Computed values

mBEEF run on La4Tl2O [I4/mmm] finished: near-Fermi-level density of states (DOS, window half-width ≈ 0.2 eV) = 0.522 states/eV per atom
TM run on niobium subcarbide [P-3m1], +2.25% biaxial strain in the (10-10) plane, other dimensions held finished: near-Fermi-level density of states (DOS, window half-width ≈ 0.2 eV) = 0.413 states/eV per atom, Fermi velocity averaged over the Fermi surface = 2.928 10⁵ m/s, strain energy = 22.65 meV atom⁻¹, average in-plane stress (σxx + σyy)/2 (tensile > 0) = 11.16 GPa
r2SCAN+D3(BJ) run on HfTa2S2Se4 [P3m1] finished: near-Fermi-level density of states (DOS, window half-width ≈ 0.2 eV) = 0.577 states/eV per atom
OFR2 run on Zn2VSe4 [I-4] finished: near-Fermi-level density of states (DOS, window half-width ≈ 0.2 eV) = 0.377 states/eV per atom, spin polarization near EF = 100 %, largest on-site spin moment = 1.145 μ_B
HSE06 run on Mn2SiGe [P21] finished: near-Fermi-level density of states (DOS, window half-width ≈ 0.2 eV) = 0.414 states/eV per atom, spin polarization near EF = -25.93 %, largest on-site spin moment = 3.890 μ_B
LDA run on V2Mn [P-3m1] finished: near-Fermi-level density of states (DOS, window half-width ≈ 0.2 eV) = 0.691 states/eV per atom
r2SCAN run on Pb2Hg2STe3 [C2/m] finished: near-Fermi-level density of states (DOS, window half-width ≈ 0.2 eV) = 0.242 states/eV per atom
optB86b-vdW run on Y3Pd2In3 [P-62m], -0.8% biaxial strain in the (0001) plane finished: near-Fermi-level density of states (DOS, window half-width ≈ 0.2 eV) = 0.627 states/eV per atom
LDA (VWN) run on Mn3Ga [Fm-3m] (remark: not the ground state) finished: near-Fermi-level density of states (DOS, window half-width ≈ 0.2 eV) = 1.449 states/eV per atom, Fermi velocity averaged over the Fermi surface = 1.416 10⁵ m/s, spin polarization near EF = 56.72 %, largest on-site spin moment = 2.897 μ_B [expt.: Mn3Ga (I4/mmm): ordered moment 3 μB (powder, for Mn, neutron diffraction)]
PBEsol run on FeCo3Si2 [C2/m], at 5 GPa finished: near-Fermi-level density of states (DOS, window half-width ≈ 0.2 eV) = 0.839 states/eV per atom, spin polarization near EF = -38.40 %, largest on-site spin moment = 2.310 μ_B
revTPSS run on InZrCu4 [F-43m] finished: near-Fermi-level density of states (DOS, window half-width ≈ 0.2 eV) = 0.625 states/eV per atom
PBEsol run on PuGa [I4/mmm], +0.75% uniaxial strain along [110] finished: near-Fermi-level density of states (DOS, window half-width ≈ 0.2 eV) = 2.275 states/eV per atom, spin polarization near EF = 81.69 %, largest on-site spin moment = 5.253 μ_B, strain energy = 0.257 meV atom⁻¹, σ_uniaxial (tensile > 0) = 0.548 GPa